1. monoclinic Mg3GeSi4N8 (C2), Va_Si^× defect (site 1 of 3), simulation box of 32 atoms: r2SCANh calculated widest DOS gap near the Fermi level EF 1.085 eV, calculated highest occupied to lowest unoccupied eigenvalue gap 1.085 eV
2. cubic manganese hafnium fluoride (MnHfF6) (Fm-3m), Va_F^× defect, simulation box of 32 atoms: HSE06 hybrid DFT calculated widest DOS gap near the Fermi level EF 2.795 eV, calculated highest occupied to lowest unoccupied eigenvalue gap 1.839 eV, total magnetization of the cell 19 Bohr magnetons, maximum atom-resolved spin moment 4.476 Bohr magnetons
3. monoclinic BaThP2O8 (C2/c): r2SCAN meta-GGA calculated widest DOS gap near the Fermi level EF 5.827 eV, calculated highest occupied to lowest unoccupied eigenvalue gap 5.827 eV
4. monoclinic magnesium manganese chloride (MgMn2Cl6) (C2/m), Va_Cl^× defect (next to 1 Mg and 2 Mn), simulation box of 36 atoms: r2SCAN+rVV10 (remark: not the ground state) calculated widest DOS gap near the Fermi level EF 2.664 eV, calculated highest occupied to lowest unoccupied eigenvalue gap 0.087 eV
5. rhombohedral lithium calcium magnesium chloride (Li2CaMgCl6) (R3), Cu_Ca defect, 1 out of 4: DFT (PBEsol) calculated widest DOS gap near the Fermi level EF 4.290 eV, calculated highest occupied to lowest unoccupied eigenvalue gap 0.000 eV
6. monoclinic magnesium phosphide (Mg5P8) (C2/m), Sc_Mg defect (site 3 of 3), 1 out of 10: LAK calculated widest DOS gap near the Fermi level EF 1.110 eV, calculated highest occupied to lowest unoccupied eigenvalue gap 0.000 eV
7. zinc blende GaN (F-43m): r2SCAN+rVV10 calculated widest DOS gap near the Fermi level EF 2.175 eV, calculated highest occupied to lowest unoccupied eigenvalue gap 2.175 eV; vs expt.: band gap 3.23 eV (zincblende, 298 K)
8. monoclinic Pb5S2Se2Te (Cm): DFT (PBEsol) calculated widest DOS gap near the Fermi level EF 0.282 eV, calculated highest occupied to lowest unoccupied eigenvalue gap 0.282 eV
9. Bi4STe5 (P1), Cd substituting for Bi (site 4 of 4), 1 in 12: DFT-LDA calculated widest DOS gap near the Fermi level EF 0.354 eV, calculated highest occupied to lowest unoccupied eigenvalue gap 0.000 eV
10. Sr4TiCoO8 (Cmmm), neutral O interstitial, 28-atom cell: ωB97X calculated widest DOS gap near the Fermi level EF 6.830 eV, calculated highest occupied to lowest unoccupied eigenvalue gap 6.830 eV, maximum atom-resolved spin moment 0.979 Bohr magnetons
11. AgAlS2 (R-3m), Cu substituting for Ag, 14.3% Cu: revM06 calculated widest DOS gap near the Fermi level EF 4.181 eV, calculated highest occupied to lowest unoccupied eigenvalue gap 4.181 eV; vs expt.: undoped AgAlS2 (I-42d): band gap 3.13 eV (single crystal, room-temperature gap)
12. triclinic Ga7N2P3As2 (P1), O_N defect (site 2 of 2), 1 out of 4: HSE06 hybrid DFT calculated widest DOS gap near the Fermi level EF 0.494 eV, calculated highest occupied to lowest unoccupied eigenvalue gap 0.000 eV
13. monoclinic cesium chromium sulfide (CsCr5S8) (C2/m): SOGGA (remark: not the ground state) calculated widest DOS gap near the Fermi level EF 0.299 eV, calculated highest occupied to lowest unoccupied eigenvalue gap 0.299 eV
14. monoclinic lutetium vanadium oxide (LuVO4) (C2/c): DSH calculated widest DOS gap near the Fermi level EF 5.621 eV, calculated highest occupied to lowest unoccupied eigenvalue gap 5.621 eV; vs expt.: LuVO4 (I41/amd): optical gap 3.76 eV (at an unstated temperature, by optical absorption, on a single crystal)
15. rhombohedral SiGe (R3), Va_Ge^× defect (site 3 of 4), simulation box of 48 atoms: HSE06 hybrid DFT calculated widest DOS gap near the Fermi level EF 0.322 eV, calculated highest occupied to lowest unoccupied eigenvalue gap 0.000 eV; vs expt.: Si0.5Ge0.5 (alloy, amorphous): optical gap 1.43 eV (film, hydrogenated a-Si,Ge:H, about 50 at.% Ge, magnetron sputtered, Tauc plot)
16. monoclinic ZrTiSi2O8 (Cm): r2SCANh calculated widest DOS gap near the Fermi level EF 4.445 eV, calculated highest occupied to lowest unoccupied eigenvalue gap 4.445 eV
17. monoclinic HgZn5Se3Te3 (Cm), Bi_Te defect (site 2 of 3), 1 out of 9: HSE06 hybrid DFT calculated widest DOS gap near the Fermi level EF 0.699 eV, calculated highest occupied to lowest unoccupied eigenvalue gap 0.000 eV
18. α-PbO2-type GeO2: DD-PBE0 calculated widest DOS gap near the Fermi level EF 4.651 eV, calculated highest occupied to lowest unoccupied eigenvalue gap 4.651 eV; vs expt.: GeO2 (rutile, P42/mnm): band gap 4.68 eV
19. tetragonal Rb2CaMgBi2 intermetallic (P-4m2), Ca_Mg^× defect, simulation box of 24 atoms: sX-LDA calculated widest DOS gap near the Fermi level EF 0.797 eV, calculated highest occupied to lowest unoccupied eigenvalue gap 0.797 eV
20. monoclinic tungsten aluminum oxide (WAlO4) (C2/m): DFT-LDA calculated widest DOS gap near the Fermi level EF 1.044 eV, calculated highest occupied to lowest unoccupied eigenvalue gap 1.044 eV
21. monoclinic LiSeAsS (Pm): HSE06 hybrid DFT calculated widest DOS gap near the Fermi level EF 0.538 eV, calculated highest occupied to lowest unoccupied eigenvalue gap 0.538 eV
22. rhombohedral Cd2Hg2SSe3 (R3m), Br_Se defect (next to 3 Cd and 1 Hg), 1 out of 12: HSE06 hybrid DFT calculated widest DOS gap near the Fermi level EF 0.288 eV, calculated highest occupied to lowest unoccupied eigenvalue gap 0.000 eV
23. hexagonal Gd2O3, Mo_Gd defect, 1 out of 12: r2SCAN meta-GGA (remark: doubtful) calculated widest DOS gap near the Fermi level EF 2.140 eV; vs expt.: undoped Gd2O3 (Ia-3): band gap 5.2 eV
24. hexagonal zinc telluride (ZnTe) (P6_422), Be_Zn defect, 1 out of 12: DD-r2SCANH calculated widest DOS gap near the Fermi level EF 1.538 eV, calculated highest occupied to lowest unoccupied eigenvalue gap 1.538 eV; vs expt.: undoped ZnTe (cubic, F-43m): band gap 2.26 eV (300 K)